Calculated properties

| Formula | Symmetry | Case | experiment | Theory | ΔEf [eV per atom] |
|---|---|---|---|---|---|
| Y4C3 | I-43d | - | - | r2SCAN+rVV10 | -0.4 |
| K7Ba8Nb8(SH)S31 | P1 | - | - | HSEsol | -1.5 |
| Ir2BeSi | Fm-3m | - | - | BEEF-vdW | -0.6 |
| AlIrTe4 | P2/m | - | - | r2SCAN+D4 | -0.3 |
| Ba2NdN2 | P-3m1 | - | - | r2SCAN+rVV10 | -1.0 |
| HfZrTiSi4SbSe | Amm2 | - | - | DFT-r2SCAN | -0.8 |
| NiPtTe2 | R3m | - | - | r2SCAN+rVV10 | -0.2 |
| Ba2Co2O5 | Imma | - | - | r2SCAN+U | -2.0 |
| MgZnMnO4 | P4_122 | - | - | r2SCAN+U | -2.2 |
| Li2CdZnGeO5 | P2_1 | - | - | SCAN | -1.9 |
| Ta3PtGa2C | Fd-3m | - | - | DFT-r2SCAN | -0.7 |
| La3BiO3 | P42/mnm | - | - | DFT-r2SCAN | -3.0 |
| Cu2ZnSnS4 | I-4 | - | formation enthalpy -468 kJ/mol (at 298 K, by reaction calorimetry from simple sulphides) | DFT-r2SCAN | -0.6 |
| CuV13Mo14O77 | R3 | - | - | r2SCAN+rVV10 | -2.1 |
| Cu2W4O11Te2 | Cmcm | - | - | DFT-r2SCAN | -1.8 |
| Al5H6C3(PO4)5 | P2_1 | - | - | DFT-HSE06 | -2.2 |
| LuScC | F-43m | - | - | DFT-r2SCAN | -0.5 |
| La3MgAlS7 | P6_3 | - | - | r2SCAN+rVV10 | -2.2 |
| SrSO4 | I4_1/a | - | SrSO4 (Pnma): formation enthalpy -1453.1 kJ/mol (298 K) | DFT-r2SCAN | -2.4 |
| Ti3C2Bi2 | P-3m1 | no spin | - | r2SCAN+rVV10 | -0.7 |
| Ta3V14S32 | P3m1 | - | - | DFT-r2SCAN | -1.1 |
| Ti4Au2SiC2 | P6_3/mmc | - | - | DFT-r2SCAN | -0.7 |
| TaGaSi | Cmcm | - | - | DFT-HSE06 | -0.4 |
| TmAgS2 | I4_1md | - | - | DFT-r2SCAN | -1.6 |
| WIr6 | P6_3/m | - | - | DFT-r2SCAN | -0.1 |
| KNb13O33 | P1 | - | - | DFT-r2SCAN | -2.9 |
| MgZn2O3 | P31m | - | - | DFT-HSE06 | -1.9 |
| NiAlO2 | C2/m | - | - | DFT-r2SCAN | -2.2 |
| KMnSe2 | I-4m2 | - | - | DFT-r2SCAN | -1.0 |
| Sc4Ti9C11 | R-3m | - | - | DFT-r2SCAN | -0.9 |
| BaSc3InON | P4/nmm | - | - | DFT-r2SCAN | -1.7 |
| CsZr18Se20 | Pmm2 | - | - | DFT-r2SCAN | -1.5 |